First-principles data

formula & space group & lab value & theory & volume [Å³/atom] \\
\hline
ThPd$_2$ & I4/mmm, #139 & - & DFT (PBE) & 21 \\
Rb2MoSe4 & P21/m & - & r2SCAN+rVV10 & 33 \\
Hg$_4$TaCl$_6$ & C2/m, #12 & - & r2SCAN+rVV10 & 26 \\
PbMoO4 & I41/amd & PbMoO4 (I41/a): volume 14.88 Å³/atom (diffraction) & r2SCAN+rVV10 & 17 \\
PbFCl-type barium hydride bromide & - & volume 25.30 Å³/atom (diffraction) & DFT (r2SCAN) & 26 \\
Cr$_2$SnS$_4$ & P2/m, #10 & - & r2SCAN+rVV10 & 20 \\
YThTe$_4$I & Amm2, #38 & - & r2SCAN+rVV10 & 35 \\
bismuth telluride & C2/m, #12 & Bi2Te3 (R-3m): volume 33.95 Å³/atom (diffraction) & r2SCAN+rVV10 & 35 \\
LiMgCl$_3$ & C2/m, #12 & - & r2SCAN+rVV10 & 20 \\
Zr$_2$WGe$_2$ & P4/mbm, #127 & - & DFT (r2SCAN) & 18 \\
Zn3F7 & Cmmm & - & DFT (PBEsol) & 14 \\
tellurium monoiodide & R-3m, #166 & TeI (P-1): volume 38.41 Å³/atom (diffraction) & DFT (r2SCAN) & 38 \\
Ba$_3$CuZnSb$_3$ & P-6, #174 & - & DFT (r2SCAN) & 34 \\
YPd$_3$Si$_2$ & Imma, #74 & - & DFT (r2SCAN) & 17 \\
TlNbOCl4 & C2 & - & r2SCAN+rVV10 & 24 \\
BaSn$_4$Te$_3$S$_2$ & R-3m, #166 & - & DFT (r2SCAN) & 31 \\
MgAl2S4 & I-42m & MgAl2S4 (Pnma): volume 19.10 Å³/atom (diffraction) & DFT (PBEsol) & 21 \\
LiIn$_2$SbO$_6$ & Pmn2$_1$, #31 & - & DFT (r2SCAN) & 12 \\
BaAu$_2$Sb$_2$ & I4/mmm, #139 & - & DFT (r2SCAN) & 27 \\
ZrNb$_6$Zn & P4mm, #99 & - & DFT (r2SCAN) & 18 \\
Cu$_3$TeS$_3$Cl & R3m, #160 & volume 20.34 Å³/atom (293 K, diffraction) & hybrid DFT (HSE06) & 21 \\
AgNO2 & Imm2 & volume 14.10 Å³/atom (diffraction) & DFT (r2SCAN) & 13 \\
LiNiSb & R-3m, #166 & - & DFT (PBEsol) & 16 \\
AgHf$_4$N$_3$ & R-3m, #166 & - & DFT (r2SCAN) & 14 \\